Simulation summary

| Compound | Space group | Case | Method | Calculated smallest direct gap [eV] | measured |
|---|---|---|---|---|---|
| Ba2ZrTiO6 | P4/mmm | uniaxial [110] strain of +3%, laterally clamped | PBE0 | 4.012 | - |
| ilmenite-type NaBiO3 | - | at 6 GPa | HSE06@PBE | 2.763 | - |
| MgZnO2 | C2 | +1.5% uniaxial strain parallel to [010] | HSE06@PBE | 3.659 | MgZnO2 (alloy, P63mc): band gap = 4.5 eV (film) |
| WSeTe | - | 2D sheet, in-plane strain: +3%, biaxial | HSE06@PBE | 1.445 | - |
| In2GaAlN4 | P3m1 | under biaxial strain of +1.5% in the (11-20) plane, other dimensions fixed | HSE06@PBE | 1.326 | - |
| MgZn2O3 | P63mc | +2.4% uniaxial strain parallel to [1-100] | HSE06@PBE | 3.125 | MgZn2O3 (alloy, P63mc): band gap = 3.99 eV (film, optical transmission) |
| HfSnO4 | I41/a | - | AM05 | 3.145 | - |
| antifluorite Mg2Ge | - | - | r2SCAN | 1.667 | smallest direct gap = 1.64 eV |